{"compound": "W3Ni", "space_group": "Pm-3m", "method": "MACE-MPA-0 (machine-learned potential)", "longitudinal sound speed in the polycrystalline material [km/s]": 4.716, "aggregate shear-wave velocity V_S [km/s]": 2.073, "Debye temperature from elastic constants [K]": 285.0}
{"compound": "rock-salt KBr", "space_group": "Fm-3m", "experiment": "Poisson's ratio 0.282 (isotropic average of measured elastic constants), longitudinal speed of sound 3.08 km/s (at 298 K), transverse speed of sound 1.696 km/s (rock salt, single crystal, 300 K, Hill average of single-crystal constants, ultrasonic pulse), Debye temperature 180 K (calorimetric)", "method": "PBEsol", "VRH Poisson's ratio": 0.279, "longitudinal sound speed in the polycrystalline material [km/s]": 3.090, "aggregate shear-wave velocity V_S [km/s]": 1.711, "Debye temperature from elastic constants [K]": 173.9}
{"compound": "zinc-blende InSb", "space_group": "F-43m", "experiment": "bulk modulus 47 GPa (zincblende)", "method": "PBE", "bulk modulus [GPa]": 37}
{"compound": "CdAs2", "space_group": "I4_122", "system": "at 0.5 gigapascals", "method": "PBEsol", "remark": "without LO-TO splitting", "ω_max(Γ) [cm⁻¹]": 255}